Formula & Symmetry & Case & Method & Remark & Result & measured \\
\hline
Zn$_4$S$_2$SeTe & No. 8 & - & PBE & - & calculated band gap 0.93 eV & - \\
LuScAlN3 & Imm2 & (010) surface, 4.5 Å film & r2SCAN & - & electron affinity 1.98 eV & - \\
In2PAs & Cm & - & PBEsol & - & mean distance from In to its 4 nearest neighbours 2.591 Å & - \\
HfZrTi$_2$O$_8$ & No. 1 & - & MACE-MPA-0 (machine-learned potential) & - & volume 11.2 Å³ per atom & - \\
GaAlAsSb & P3m1 & (11-20) surface, 8.4 Å film & r2SCAN & - & ionization potential 5.29 eV & - \\
Y$_2$CdS$_4$ & No. 141 & In atom occupying a Cd lattice site, sublattice concentration 1/4 & r2SCAN+SOC & doubtful: it includes the strain energy of another functional's geometry & substitution energy 0.69 eV & - \\
1T-PtS$_2$ & No. 164 & two-dimensional (2D) nanosheet, 4 layers thick & rev-vdW-DF2 & - & electron affinity 5.14 eV & - \\
ZnTeO$_4$ (100) & No. 62 & 14.6 Å thick & HSEsol & - & work function 6.79 eV & - \\
AlB$_3$P$_4$ & No. 12 & two-dimensional (2D) nanosheet, 2 layers thick & optB88-vdW & - & ionization potential 5.51 eV & - \\
GeSi$_3$ & No. 6 & Ga atom occupying a Si lattice site (site 2 of 9), sublattice concentration 1/18 & PET-OMat-S (machine-learned potential) & - & substitution energy 0.38 eV & - \\
PtNiCuAl$_3$ & No. 160 & - & PBEsol & - & density of states within about 0.4 eV of the Fermi level 0.505 states/eV per atom & - \\
Mo$_3$Te$_2$Se$_4$ & - & two-dimensional (2D) nanosheet & GLLB-SC & - & calculated band gap 1.81 eV & - \\
β-Cu$_2$HgI$_4$ (101) & No. 121 & 16.7 Å thick & PBE & - & electron affinity 4.43 eV & - \\
GeBi$_2$SeTe$_3$ & No. 160 & two-dimensional (2D) nanosheet, 2 layers thick & vdW-DF-C09 & doubtful & work function 4.99 eV & - \\
In$_2$AlNAs$_2$ (100) & No. 44 & 3.8 Å thick & PBE & - & surface energy 0.34 J/m² & - \\
MgZn3Si4N8 & P1 & - & PBE+D3(BJ) & - & hole mass (harmonic mean over directions) 1.127 m_e & - \\
PtPb$_4$ (100) & No. 125 & 10.0 Å thick & PBEsol & - & density of states within about 0.2 eV of the Fermi level 0.533 states/eV per atom & - \\
Heusler Ni$_2$MnSn (110) & No. 225 & 8.4 Å thick & PBEsol & - & mean distance to the nearest neighbour 2.506 Å; distance between the film's outermost nuclei 6.906 Å; shortest distance between two atoms 2.459 Å & - \\
Si$_4$Ge$_3$Sn & No. 156 & - & PBEsol & - & lattice constant a 3.992 Å; lattice constant c 13.16 Å & - \\
B2 AuZn & Pm-3m & Al substituting for Zn, 1 in 16 & PBE & - & density of states within about 0.4 eV of the Fermi level 0.240 states/eV per atom & - \\
NiSi & No. 59 & - & PBEsol & - & lattice constant a 2.966 Å; lattice constant b 3.253 Å; lattice constant c 4.686 Å; density 6.374 g/cm³; mean distance to the nearest neighbour 2.340 Å; shortest distance between two atoms 2.340 Å & a = 3.027 Å (powder XRD, on the paper's own axes); NiSi (orthorhombic, Pnma): density 5.92 g/cm³ (theoretical density) \\
Mo (111) & - & 5.4 Å thick & r2SCAN & doubtful: it includes the strain energy of another functional's geometry & surface energy 3.30 J/m² & Mo (bcc, Im-3m): mean surface energy 2.2 J/m² \\
15R-ZnS (11$\bar{2}$0) & No. 160 & 3.8 Å thick & PBEsol & - & surface energy 0.42 J/m² & - \\
Cu$_2$Al$_3$ & No. 166 & - & PBE & - & calculated band gap 0.00 eV & - \\